Sc3Ag4Zn2 intermetallic (Cccm, #66) was studied in r²SCAN+rVV10, harmonic, where its lowest r2SCAN phonon frequency at zone-boundary points q = G/2 (negative if imaginary) equals 26 1/cm, its frequency of the top phonon branch at Γ at the r2SCAN level, ignoring LO-TO splitting equals 267 1/cm, its r2SCAN-calculated lowest optical vibrational frequency at Γ (minus sign for imaginary modes) equals 56 1/cm, its average phonon frequency (r2SCAN) equals 136 1/cm, its r2SCAN ZPE equals 25.2 meV/atom and its upper bound over lower bound of the lowest forbidden phonon frequency range (DFT-r2SCAN, 1 if there is none) equals 1. PtIrTe3 (platinum iridium telluride) (R-3m, #166) was studied in r²SCAN+rVV10, harmonic, where its lowest r2SCAN phonon frequency at zone-boundary points q = G/2 (negative if imaginary) equals 14 1/cm, its frequency of the top phonon branch at Γ at the r2SCAN level, ignoring LO-TO splitting equals 178 1/cm, its r2SCAN-calculated lowest optical vibrational frequency at Γ (minus sign for imaginary modes) equals 24 1/cm, its average phonon frequency (r2SCAN) equals 125 1/cm, its r2SCAN ZPE equals 23.3 meV/atom and its upper bound over lower bound of the lowest forbidden phonon frequency range (DFT-r2SCAN, 1 if there is none) equals 1.06. orthorhombic V2O5 (Pmmn, #59) was studied in r²SCAN+rVV10, harmonic, where its lowest r2SCAN phonon frequency at zone-boundary points q = G/2 (negative if imaginary) equals 46 1/cm, its frequency of the top phonon branch at Γ at the r2SCAN level, ignoring LO-TO splitting equals 1036 1/cm, its r2SCAN-calculated lowest optical vibrational frequency at Γ (minus sign for imaginary modes) equals 64 1/cm, its average phonon frequency (r2SCAN) equals 425 1/cm, its r2SCAN ZPE equals 79.0 meV/atom and its upper bound over lower bound of the lowest forbidden phonon frequency range (DFT-r2SCAN, 1 if there is none) equals 1.08. Experimentally, it has a highest zone-centre phonon of 996 cm⁻¹ (layered V2O5 (PDF 41-1426), powder, operando Raman spectroscopy). scheelite-type CaSeO4 was studied in r²SCAN+rVV10, harmonic, where its lowest r2SCAN phonon frequency at zone-boundary points q = G/2 (negative if imaginary) equals 86 1/cm, its frequency of the top phonon branch at Γ at the r2SCAN level, ignoring LO-TO splitting equals 869 1/cm, its r2SCAN-calculated lowest optical vibrational frequency at Γ (minus sign for imaginary modes) equals 152 1/cm, its average phonon frequency (r2SCAN) equals 402 1/cm, its r2SCAN ZPE equals 74.7 meV/atom and its upper bound over lower bound of the lowest forbidden phonon frequency range (DFT-r2SCAN, 1 if there is none) equals 1.1. CdZnS2 (cadmium zinc sulfide) (Pmn21, #31) was studied in r²SCAN+rVV10, harmonic, where its lowest r2SCAN phonon frequency at zone-boundary points q = G/2 (negative if imaginary) equals 32 1/cm, its frequency of the top phonon branch at Γ at the r2SCAN level, ignoring LO-TO splitting equals 327 1/cm, its r2SCAN-calculated lowest optical vibrational frequency at Γ (minus sign for imaginary modes) equals 46 1/cm, its average phonon frequency (r2SCAN) equals 195 1/cm, its r2SCAN ZPE equals 36.2 meV/atom and its upper bound over lower bound of the lowest forbidden phonon frequency range (DFT-r2SCAN, 1 if there is none) equals 1.31. Within r²SCAN+rVV10, harmonic, Nd5AlTe4 (neodymium aluminum telluride) (I4/m, #87) is found to have a lowest r2SCAN phonon frequency at zone-boundary points q = G/2 (negative if imaginary) of 35 1/cm, a frequency of the top phonon branch at Γ at the r2SCAN level, ignoring LO-TO splitting of 262 1/cm, a r2SCAN-calculated lowest optical vibrational frequency at Γ (minus sign for imaginary modes) of 54 1/cm, an average phonon frequency (r2SCAN) of 116 1/cm, a r2SCAN ZPE of 21.6 meV/atom and an upper bound over lower bound of the lowest forbidden phonon frequency range (DFT-r2SCAN, 1 if there is none) of 1.38. Within r²SCAN+rVV10, harmonic, Sc4SbTe3 (I4/mmm, #139) is found to have a lowest r2SCAN phonon frequency at zone-boundary points q = G/2 (negative if imaginary) of 37 1/cm, a frequency of the top phonon branch at Γ at the r2SCAN level, ignoring LO-TO splitting of 221 1/cm, a r2SCAN-calculated lowest optical vibrational frequency at Γ (minus sign for imaginary modes) of 44 1/cm, an average phonon frequency (r2SCAN) of 136 1/cm, a r2SCAN ZPE of 25.2 meV/atom and an upper bound over lower bound of the lowest forbidden phonon frequency range (DFT-r2SCAN, 1 if there is none) of 1. BiGa2Se4 (bismuth gallium selenide) (P4/nnc, #126) was studied in r²SCAN+rVV10, harmonic, where its lowest r2SCAN phonon frequency at zone-boundary points q = G/2 (negative if imaginary) equals 21 1/cm, its frequency of the top phonon branch at Γ at the r2SCAN level, ignoring LO-TO splitting equals 296 1/cm, its r2SCAN-calculated lowest optical vibrational frequency at Γ (minus sign for imaginary modes) equals 31 1/cm, its average phonon frequency (r2SCAN) equals 144 1/cm, its r2SCAN ZPE equals 26.8 meV/atom and its first phonon bandgap edge ratio f_upper/f_lower from vdW-corrected r2SCAN (1 when no gap exists) equals 1.049. Within r²SCAN+rVV10, harmonic, Sb3TeSe3 (I-43m) is found to have a lowest r2SCAN phonon frequency at zone-boundary points q = G/2 (negative if imaginary) of 20 1/cm, a frequency of the top phonon branch at Γ at the r2SCAN level, ignoring LO-TO splitting of 161 1/cm, a r2SCAN-calculated lowest optical vibrational frequency at Γ (minus sign for imaginary modes) of 32 1/cm, an average phonon frequency (r2SCAN) of 94 1/cm, a r2SCAN ZPE of 17.5 meV/atom and an upper bound over lower bound of the lowest forbidden phonon frequency range (DFT-r2SCAN, 1 if there is none) of 1. Within r²SCAN+rVV10, harmonic, AuSbAs (P213, #198) is found to have a lowest r2SCAN phonon frequency at zone-boundary points q = G/2 (negative if imaginary) of 35 1/cm, a frequency of the top phonon branch at Γ at the r2SCAN level, ignoring LO-TO splitting of 199 1/cm, a r2SCAN-calculated lowest optical vibrational frequency at Γ (minus sign for imaginary modes) of 54 1/cm, an average phonon frequency (r2SCAN) of 127 1/cm, a r2SCAN ZPE of 23.5 meV/atom and an upper bound over lower bound of the lowest forbidden phonon frequency range (DFT-r2SCAN, 1 if there is none) of 1.09. Within r²SCAN+rVV10, harmonic, chalcopyrite AgGaTe2 is found to have a lowest r2SCAN phonon frequency at zone-boundary points q = G/2 (negative if imaginary) of 26 1/cm, a frequency of the top phonon branch at Γ at the r2SCAN level, ignoring LO-TO splitting of 205 1/cm, a r2SCAN-calculated lowest optical vibrational frequency at Γ (minus sign for imaginary modes) of 28 1/cm, an average phonon frequency (r2SCAN) of 117 1/cm, a r2SCAN ZPE of 21.7 meV/atom and an upper bound over lower bound of the lowest forbidden phonon frequency range (DFT-r2SCAN, 1 if there is none) of 1.31. La3ZnSi2 (Pnma) was studied in r²SCAN+rVV10, harmonic, where its lowest r2SCAN phonon frequency at zone-boundary points q = G/2 (negative if imaginary) equals 27 1/cm, its frequency of the top phonon branch at Γ at the r2SCAN level, ignoring LO-TO splitting equals 275 1/cm, its r2SCAN-calculated lowest optical vibrational frequency at Γ (minus sign for imaginary modes) equals 39 1/cm, its average phonon frequency (r2SCAN) equals 143 1/cm, its r2SCAN ZPE equals 26.6 meV/atom and its upper bound over lower bound of the lowest forbidden phonon frequency range (DFT-r2SCAN, 1 if there is none) equals 1.13.